First-principles data

According to GGA-PBEsol, NbSiAs in P4/nmm has a volume of 15.9 Å³/atom. Experimentally, it has a volume of 16.04 Å³/atom (diffraction).

At the HSE level, ZnLiSO4F in C2/c shows a mean distance from the Li site to its 5 nearest neighbours of 2.179 Å.